rhombohedral VMoF$_{6}$ (space group No. 148), +0.75% axial strain in the [11$\bar{2}$0] direction / r2SCAN / largest spin moment on one atom: 1.924 μB / energy relative to the unstrained cell: 0.077 meV/atom / uniaxial stress, positive in tension: 0.264 GPa
half-Heusler LuNiSb (space group No. 216) / r2SCAN / mean lattice thermal conductivity at 300 K: 11.19 W/(m K) / mean lattice thermal conductivity at 300 K with a single isotope of each element: 11.44 W/(m K) [measured: thermal conductivity = 5.9 W/(m K) (polycrystal, 300 K, less the electrons' part, laser flash)]
tetragonal SrHf$_{2}$Pt$_{2}$ (space group No. 139) / MS2 (remark: doubtful: it includes the strain energy of another functional's geometry) / formation energy: -0.75 eV per atom
tetragonal Nb$_{4}$CuAl (space group No. 97) / r2SCAN / density of states within about 0.4 eV of the Fermi level: 0.850 states/eV per atom / highest zone-centre vibration of the computed cell: 404.1 cm⁻¹
tetragonal Ti$_{3}$In (space group No. 139) / PBEsol / lowest optical phonon at the zone centre (negative if imaginary): 136.7 cm⁻¹
hexagonal ordered RhZn$_{2}$Ge$_{0.5}$Si$_{0.5}$ (space group No. 187) / LDA / density of states within about 0.2 eV of the Fermi level: 0.199 states/eV per atom
monoclinic PbCd$_{3}$Se$_{4}$ (space group No. 8) / r2SCAN / volume: 29.4 Å³ per atom
orthorhombic Cu$_{2}$In (space group No. 63) / MS-B86bl / density of states within about 0.2 eV of the Fermi level: 0.281 states/eV per atom
triclinic SnGe$_{3}$RuP$_{4}$ (space group No. 1) / LDA (remark: doubtful: it includes the strain energy of another functional's geometry) / energy of mixing from Ge4RuP4 and Sn4RuP4 in the P1 structure: 32.17 meV/atom
orthorhombic ordered Cs$_{0.6}$Li$_{0.4}$I (space group No. 44) / PBEsol / static dielectric constant: 7.8
rhombohedral CdCN$_{2}$ (cadmium carbodiimide) (space group No. 166) / HSEsol / calculated band gap: 3.52 eV
tetragonal ZnAl$_{2}$Se$_{4}$ (zinc aluminum selenide) (space group No. 121), ε$_{biax}$ = -1% in the (110) plane / PET-MAD-S 1.6+D3(BJ) (machine-learned potential) / energy relative to the unstrained cell: 1.601 meV/atom / mean in-plane stress, positive in tension: -1.141 GPa
NbAu3 (space group P4/mmm) / r2SCAN / lattice constant a: 2.913 Å / lattice constant c: 8.234 Å / density: 16.25 g/cm³ / mean distance to the nearest neighbour: 2.887 Å
GaCuZn4As (space group P4/mmm, No. 123) / LDA / density of states within about 0.2 eV of the Fermi level: 0.329 states/eV per atom
monoclinic Fe$_{2}$Bi$_{2}$O$_{7}$ (space group No. 12) / PBEsol / net magnetic moment: 0.55 μB per atom
trigonal Ga$_{2}$AlN$_{2}$P (space group No. 156), +2% biaxial strain parallel to (11$\bar{2}$0), zero out-of-plane strain / mTASK / density of states within about 0.2 eV of the Fermi level: 0.043 states/eV per atom